First-principles data

[B3LYP] MgZnO2 (space group P-4m2), +1% uniaxial strain parallel to [001]: calculated smallest direct gap = 4.082 eV; vs observed: MgZnO2 (alloy, P63mc): band gap 4.5 eV (film)
[WC] NiCu2Al (space group I4/mmm): volume = 11.7 Å³/atom
[DFT (PBEsol)] GaPOS3 (space group P1): formation energy = -0.83 eV/atom
[MACE-MPA-0 (machine-learned potential)] Sc2ZrAlC (space group P4/mmm): lowest optical phonon at the zone centre (negative if imaginary) = 121.3 cm⁻¹
[rVV10] Sc4Ga2N (space group I4/mmm) (remark: doubtful: it includes the strain energy of another functional's geometry): formation energy = -0.88 eV/atom
[hybrid DFT (HSE06)] Sc2TiRh3 (space group Cmmm): volume = 15.9 Å³/atom
[DFT (r2SCAN)] wurtzite BeTe (space group P63mc): volume = 22.7 Å³/atom
[DFT (PBEsol)] PbGe2 (space group Imm2): bulk modulus = 48 GPa